DFT results

crystal  symmetry  system  theory  remark  volume [Å³ per atom]  expt.
PbCdSnS3  Imm2  -  PET-OMat-S (machine-learned potential)  -  24.4  -
BaPbHgO2Br2  Cm  -  hybrid DFT (HSE06)  -  25.6  -
Al2Te3  I41md  +1.2% uniaxial strain along [110]  SG4  -  34.2  -
Sc3Hf2NbIr6  Cmmm  -  MACE-MPA-0 (machine-learned potential)  -  16.9  -
MnSbS2Br  C2/m  under biaxial strain of -3% in the (001) plane  DFT (r2SCAN)  -  22.7  unstrained MnSbS2Br (C2/m): volume 23.38 Å³/atom (diffraction)
Fe2InSi  P4/mmm  AFM, alternating (110) planes  DFT (r2SCAN)  -  13.5  -
NdHI2  R3m  -  rVV10  not the ground state  28.8  -
ScNiAl2  Cmcm  +1.2% uniaxial strain along [100]  DFT (PBEsol)  -  15.6  -
Sn2PbCdSe4  Cmmm  -  DFT (PBEsol)  -  25.7  -
MnNiF6  R-3  -  DFT (PBEsol)  -  11.5  -
Ni2AgCuSn4  P-3m1  -  DFT (PBEsol)  -  18.4  -
Hf4GaGeB2  P-6m2  -  hybrid DFT (HSE06)  -  17.4  -
InS  Pnnm  [001] axis strained uniaxially by +1.5%  DFT (r2SCAN)  -  24.9  unstrained InS (Pnnm): volume 23.29 Å³/atom (diffraction)
Mn3CoPtNi  P4mm  -  DFT (PBEsol)  -  12.6  -
MgHg2SSe2  Cmc21  -  DFT (PBEsol)  -  26.7  -
F  C2/m  -  PET-MAD-S 1.6+D3(BJ) (machine-learned potential)  -  14.7  -
coesite (SiO2)  -  under biaxial strain of -2% in the (100) plane  Vashishta (force field)  -  11.4  unstrained SiO2 (C2/c): volume 11.45 Å³/atom (diffraction)
Ti2VMo2  R-3m  at 6 GPa  PET-OMAD-S (machine-learned potential)  -  14.4  -
α-V2O5  Pmmn  -  PET-OMAD-S+D3(BJ) (machine-learned potential)  -  12.1  volume 12.91 Å³/atom (diffraction)
BaSr2S3  C2/m  -  rev-vdW-DF2  -  29.5  -
InAlB2N4  I-42m  -  DFT (r2SCAN)  -  9.0  -
ScZrFeGe2  C2/m  -  DFT (r2SCAN)  -  16.8  -
Mg2CdTe3  I4/mmm  -  SevenNet-0 (machine-learned potential)  -  27.5  -
rock-salt GeS  Fm-3m  -  DFT (PBEsol)  -  19.0  GeS (Pnma): volume 20.54 Å³/atom (diffraction)
Ca5Au4Mg  P4/mmm  -  DFT (r2SCAN)  -  25.0  -
Pb2SnSTeSe  Cm  -  DFT (PBEsol)  -  28.4  -
TiSn3S4Te4  C2  under biaxial strain of +1.5% in the (100) plane  DFT (PBEsol)  -  27.0  -
Ta4N5  I4/m  -  DFT (PBEsol)  -  11.0  -
Zr3Pt4Sb4  I-42m  -  DFT (LDA)  -  22.5  -
Sr3MoO6  C2/m  20 GPa  CHGNet 0.3.0 (machine-learned potential)  -  13.2  -
HgCd7S6Se2  P3m1  -  PBEsol+D3(BJ)  -  24.6  -
V2GaB  P63/mmc  -  MACE-MPA-0 (machine-learned potential)  -  12.6  -